Computed values

ZrSnS3Te (P3m1), neutral Li_{i}, 24 atoms per supercell, pure elements as reference / LDA (remark: doubtful: it includes the strain energy of another functional's geometry) / defect formation enthalpy ΔHf: -1.9 eV
Y4RuIr2 (R-3m), neutral Y_{Ir}, 28-atom supercell / HSE06 / density of states within about 0.4 eV of the Fermi energy: 0.486 states/eV per atom
Ag2InGaTe4 (I-42m), (100) face, thickness t = 15.7 Å / HISS / calculated Eg (direct): 1.544 eV; vs experiment: AgGa0.5In0.5Te2 (alloy, I-42d): band gap 1.16 eV (film, 295 K, optical absorption edge)
VPd3 (Pm-3m), (111) surface, 11.1 Å film / optB86b-vdW / calculated electronic band gap: 0.0 eV
Ga3AlPAs3 (Pmm2) / HSE06 / calculated electronic band gap: 1.9 eV
MgCd4S3Se2 (P1), neutral Va_{Cd} (site 3 of 4), 30 atoms per supercell, pure elements as reference / r2SCAN / defect formation enthalpy ΔHf: 4.2 eV
ordered In0.6Al0.4P (C2/m), (010) face, thickness t = 5.6 Å / HSE12+SOC / calculated electronic band gap: 0.0 eV; vs experiment: In0.6Al0.4P (alloy, P63mc): band gap 2.23 eV (nanostructure, 300 K, photoluminescence)
Hf2Ge (I4/mcm), Y substituting for Hf, 1 in 16 / PBEsol / substitution energy: 0.6 eV